{"compound": "K3SbS4", "space_group": "Cmc21", "method": "HSE06@PBE", "calculated minimum direct energy gap [eV]": 3.217}
{"compound": "HfZr3O8 (hafnium zirconium oxide)", "space_group": "P-4m2", "system": "under uniaxial strain of -2% in the [001] direction", "method": "GGA-PBE", "mean transverse strain ε_trans [%]": 0.203}
{"compound": "KAgIn2S4 (potassium silver indium sulfide)", "space_group": "I-4", "system": "lattice fixed to that of KAgIn2Se4", "method": "GGA-PBE", "calculated minimum direct energy gap [eV]": 0.897}
{"compound": "Mg7La", "space_group": "P4/mmm", "method": "GGA-PBEsol", "calculated energy gap [eV]": 0.00}
{"compound": "Sn4S5Se3", "space_group": "P3m1", "system": "+0.8% equibiaxial strain in (0001)", "method": "PBE+D3(BJ)", "cell length a [Å]": 3.759, "unit-cell edge length c [Å]": 23.48, "density [g/cm^3]": 5.040, "mean nearest-neighbour distance [Å]": 2.635, "shortest center-to-vertex distance in the Se coordination polyhedron [Å]": 2.702, "maximum distance from Se to its first-shell neighbors [Å]": 2.709}
{"compound": "Ru-Pt-Mn compound RuPtMn2", "space_group": "F-43m", "method": "AM05", "remark": "not the ground state; doubtful", "magnetic moment [μ_B/atom]": 1.19}
{"compound": "Y6ScAlN8", "space_group": "P2/m", "method": "GGA-PBE", "remark": "doubtful: it includes the strain energy of another functional's geometry", "ΔH_f [eV atom⁻¹]": -1.58}
{"compound": "ZnTe (zinc telluride)", "system": "+2.4% equibiaxial strain in (001)", "method": "PBE+D3(BJ)", "wavenumber of the lowest-lying optical phonon at the Brillouin zone centre (negative if imaginary) [cm^-1]": 189.0}
{"compound": "HfZrSn2Se8 (hafnium zirconium tin selenide)", "space_group": "C2", "system": "-1% equibiaxial strain in (010)", "method": "GGA-PBE", "average electron effective mass [m_0]": 0.62}
{"compound": "InGaAlN3 (indium gallium aluminum nitride)", "space_group": "Imm2", "system": "+2.4% equibiaxial strain in (001)", "method": "GGA-PBEsol", "maximum distance from N to its first-shell neighbors [Å]": 2.145, "ε_zz (z normal to the (001) plane) [%]": -2.995}
{"compound": "BP", "space_group": "P63/mmc", "method": "LDA", "remark": "doubtful", "G_VRH [GPa]": 51.30, "Hill-averaged Young's modulus [GPa]": 125.5, "elastic modulus C11 [GPa]": 430.9, "elastic modulus C12 [GPa]": 125.1, "elastic modulus C13 [GPa]": 0.05, "elastic modulus C33 [GPa]": 27.21, "measured": "BP (F-43m): shear modulus = 136 GPa, Young's modulus = 324 GPa"}
{"compound": "MgZn3Se4 (magnesium zinc selenide)", "space_group": "P3m1", "method": "GGA-PBEsol", "elastic modulus C13 [GPa]": 37.02, "elastic modulus C33 [GPa]": 108.7, "elastic modulus C44 [GPa]": 18.37, "Poisson's ratio (Hill)": 0.328, "longitudinal sound velocity v_l (polycrystalline) [km/s]": 4.347, "transverse wave speed c_T in a polycrystalline solid [km/s]": 2.202}
{"compound": "Cd-In compound Cd3In", "space_group": "Pm-3m", "method": "rev-vdW-DF2", "electronic DOS in a window of about ±0.2 eV centered on the Fermi energy [states/eV per atom]": 0.362, "mean Fermi velocity ⟨v_F⟩ [10⁵ m/s]": 13.77}
{"compound": "Sr2ZrTiO6 (strontium zirconium titanium oxide)", "space_group": "P4/mcc", "method": "RPBE+U", "calculated energy gap [eV]": 2.88}
{"compound": "InBSb2", "space_group": "R3m", "method": "r²SCAN", "volume per atom [Å3/atom]": 26.3}
{"compound": "Co2V4Si5 (cobalt vanadium silicide)", "space_group": "Ibam", "method": "GGA-PBE", "ΔH_f [eV atom⁻¹]": -0.51}
{"compound": "Ga3NPAs", "space_group": "Cm", "method": "GGA-PBEsol", "calculated energy gap [eV]": 0.00}
{"compound": "La3CeO4", "space_group": "Amm2", "system": "at 15 GPa", "method": "r²SCAN", "magnetic moment [μ_B/atom]": 0.37}
{"compound": "D022 TiAl3", "method": "GGA-PBEsol", "volume per atom [Å3/atom]": 15.6}
{"compound": "Pb2TiSnO6", "space_group": "Pmm2", "method": "SevenNet-0 (machine-learned potential)", "wavenumber of the lowest-lying optical phonon at the Brillouin zone centre (negative if imaginary) [cm^-1]": -27.55}
{"compound": "Pd", "space_group": "Fm-3m", "method": "GGA-PBE", "electronic DOS in a window of about ±0.2 eV centered on the Fermi energy [states/eV per atom]": 2.256, "mean Fermi velocity ⟨v_F⟩ [10⁵ m/s]": 2.737, "G_VRH [GPa]": 44.32, "Hill-averaged Young's modulus [GPa]": 122.4, "elastic modulus C11 [GPa]": 204.5, "elastic modulus C12 [GPa]": 154.9, "measured": "shear modulus = 44.1 GPa (polycrystal, 293 K), Young's modulus = 117 GPa (99.5% purity), C11 = 222.13 GPa (single crystal, 293 K, ultrasonic), C12 = 176.04 GPa (fcc, single crystal, 300 K, adiabatic)"}
{"compound": "Lu3Si2F", "space_group": "P-4m2", "method": "GGA-PBEsol", "remark": "doubtful", "unit-cell edge length c [Å]": 9.452}
{"compound": "Zn4S3Te", "space_group": "Cm", "method": "r²SCAN", "shortest center-to-vertex distance in the Zn coordination polyhedron [Å]": 2.331, "maximum distance from Zn to its first-shell neighbors [Å]": 2.581}
{"compound": "Mn3Ga", "space_group": "Pm-3n", "system": "+1% uniaxial strain along [111]", "method": "r²SCAN", "remark": "doubtful", "energy difference ΔE with respect to the unstrained lattice [meV/atom]": 0.591, "axial stress under uniaxial loading (tensile positive) [GPa]": 1.365}
{"compound": "WTiMoS6 (tungsten titanium molybdenum sulfide)", "system": "atomically thin sheet", "method": "GGA-PBE", "electron affinity [eV]": 5.80}
{"compound": "CuMnSb (copper manganese antimonide)", "space_group": "I-4m2", "system": "under uniaxial strain of -1.5% in the [100] direction", "method": "PET-OMat-S (machine-learned potential)", "volume per atom [Å3/atom]": 18.9}
{"compound": "Sr2HfPbO6 (strontium hafnium lead oxide)", "space_group": "Fm-3m", "method": "MACE-MPA-0 (machine-learned potential)", "incompressibility [GPa]": 144}
{"compound": "Y2CH2", "space_group": "I-4m2", "method": "GGA-PBEsol", "remark": "without LO-TO splitting", "highest Γ-point phonon frequency [cm^-1]": 1525}
{"compound": "Ge3Si3N8", "space_group": "R3", "method": "GGA-PBEsol", "cell length a [Å]": 9.377, "unit-cell edge length c [Å]": 5.758, "density [g/cm^3]": 4.706, "mean nearest-neighbour distance [Å]": 1.766, "shortest center-to-vertex distance in the Si coordination polyhedron [Å]": 1.735, "maximum distance from Si to its first-shell neighbors [Å]": 1.788}
{"compound": "Y2Re4SiGeC2", "space_group": "Amm2", "system": "-3.6% biaxial strain in the (001) plane", "method": "MACE-MPA-0 (machine-learned potential)", "energy difference ΔE with respect to the unstrained lattice [meV/atom]": 32.06, "mean biaxial stress (tension positive) [GPa]": -9.143}
{"compound": "GaN (gallium nitride)", "method": "PBE+D3(BJ)", "remark": "without LO-TO splitting", "highest Γ-point phonon frequency [cm^-1]": 671, "measured": "highest zone-centre phonon = 692 cm⁻¹ (300 K, inelastic x-ray scattering)"}
{"compound": "AlBNP", "space_group": "P-6m2", "method": "PET-MAD-S 1.6+D3(BJ) (machine-learned potential)", "volume per atom [Å3/atom]": 14.8}